Calculated properties

formula & symmetry & system & theory & remark & result & observed \\
\hline
intermetallic WAl₂ & P6₄22, no. 181 & at a pressure of 6 GPa & DFT-HSE06 & - & calculated band gap 0.00 eV & - \\
Ga₂BN₃ & Imm2, no. 44 & - & BLYP & - & electron band mass 0.30 m₀ & - \\
intermetallic Lu₄FeCd₃ & P4/mmm, no. 123 & - & PET-OMat-S (machine-learned potential) & doubtful: it relaxed to a cell whose proportions differ from the given one's by over 8% & elastic tensor component C44 29.48 GPa; νH 0.307; polycrystalline longitudinal elastic wave velocity vl 3.054 km s⁻¹; polycrystalline transverse sound velocity 1.611 km s⁻¹; elastic Debye temperature θD 188.7 K & - \\
intermetallic NiPt₂AgAl₄ & Pmmm, no. 47 & - & mBEEF & doubtful: it includes the strain energy of another functional's geometry & formation energy from the elements -0.78 eV atom⁻¹ & - \\
NbMo₃Se₅Te₃ & P3m1, no. 156 & - & r2SCAN+D3(BJ) & - & net magnetization 0.07 μB per atom & - \\
RbBrI₆ & C2/m, no. 12 & same cell size and shape as CsBrI₆ & DD-RSH-CAM & doubtful & median of the energy distribution of optical transitions 4.419 eV & - \\
Ca₂AlGaSn₂H₂ & P3m1, no. 156 & - & SG4 & doubtful: the gap is so narrow that the bands may be inverted & electron band mass 0.29 m₀ & - \\
tungsten sulfide (WS₂) & - & atomically thin sheet, in-plane strain: -1%, biaxial & Stillinger-Weber (force field) & without LO-TO splitting & highest Γ-point phonon frequency 486 cm⁻¹ & - \\
PdSBr & C2/m, no. 12 & (001) biaxial strain, ε = +3% & rev-vdW-DF2 & - & ΔE vs. the undeformed cell 8.256 meV atom⁻¹; avg. in-plane stress (+ = tension) 1.910 GPa & - \\
spinel CdAl2O4 & Fd-3m & at 4 GPa & DFT-HSE06 & - & compression modulus 213 GPa & - \\
HfNbCS & P-3m1 & - & rev-vdW-DF2 & doubtful: it includes the strain energy of another functional's geometry & total-energy difference E − E(ordered P6̄m2) 5.580 meV atom⁻¹ & - \\
intermetallic MnCoPtAl & F4̄3m, no. 216 & biaxially strained by +1% in the (110) plane, cell otherwise fixed & DFT-PBEsol & - & M_orb for the most magnetic atomic species 0.028 μB; ΔE vs. the undeformed cell 3.587 meV atom⁻¹; avg. in-plane stress (+ = tension) 4.479 GPa & - \\
intermetallic TaV₄W₅ & P4/mmm, no. 123 & - & DFT-r2SCAN & - & elastic tensor component C33 379.5 GPa; elastic tensor component C44 37.38 GPa; νH 0.399; polycrystalline longitudinal elastic wave velocity vl 4.777 km s⁻¹; polycrystalline transverse sound velocity 1.955 km s⁻¹; elastic Debye temperature θD 267.7 K & - \\
Cd5HgS3TeSe2 & Cm & - & GW (G0W0@r2SCAN) & - & calculated direct band gap 1.120 eV & - \\
silver zinc tin sulfide (Ag₂ZnSnS₄) & Ama2, no. 40 & - & evGW0@r2SCAN & - & calculated direct band gap 0.986 eV & - \\
calcium titanium manganese phosphide (CaTiMnP₂) & I4̄m2, no. 119 & - & MS-PBEl & - & net magnetization 0.47 μB per atom & - \\
intermetallic Ag₃Au₃In₂ & C2, no. 5 & - & WC & doubtful & DOS near EF (about ±0.4 eV) 0.317 states/eV per atom & - \\
intermetallic YPd₅Al₄ & P4/mmm, no. 123 & - & rev-vdW-DF2 & doubtful: it includes the strain energy of another functional's geometry & formation energy from the elements -0.85 eV atom⁻¹ & - \\
magnesium cadmium beryllium selenide (Mg₃Cd₂BeSe₆) & P3m1, no. 156 & - & DFT-HSE06 & - & formation energy from the elements -1.05 eV atom⁻¹ & - \\
SiC2N4 & Pn-3m & +2% biaxial strain in the (001) plane & HSE06+BSE & - & lowest direct exciton binding energy 2.028 eV; lowest dipole-allowed exciton energy 4.259 eV; index of refraction at 589 nm (excitons included) 1.734 & - \\
Si₂HCl₅ & P2₁/c, no. 14 & - & DD-RSH-CAM & - & calculated band gap 8.47 eV & - \\
magnesium bismuth oxide (MgBi₂O₄) & C2/m, no. 12 & at a pressure of 6 GPa & DFT-r2SCAN & - & electron band mass 0.73 m₀ & - \\
intermetallic VAu₃ & P6₃/mmc, no. 194 & - & DFT-PBEsol & not the ground state & net magnetization 0.63 μB per atom & - \\
HfGeO4 & C2/m & - & DFT-PBEsol & - & cell volume per atom 12.7 Å³ per atom & HfGeO4 (I41/a): volume 10.34 Å³/atom (diffraction) \\